DFT results

Sc5NiN6 in P-3m1 was studied in DFT (PBE), where its ΔHf equals -1.5 eV/atom.
C14 Laves phase TiFe2 in P63/mmc was studied in DFT-LDA, where its magnetic moment equals 0.3 μ_B/atom.
WSSe in P-6m2 (-3% biaxial strain in the (0001) plane) was studied in vdW-DF-cx, where its calculated Eg (direct) equals 1.532 eV. Measurements on WSSe (alloy, P63/mmc) find an optical gap of 1.77 eV (1 layer, micro-photoluminescence peak).
FeSe (iron selenide) in Cmme (at 2 GPa) was studied in rev-vdW-DF2, where its longest center-to-vertex distance in the Fe coordination polyhedron equals 2.571 Å and its ΔV/V0 equals -4.859 %.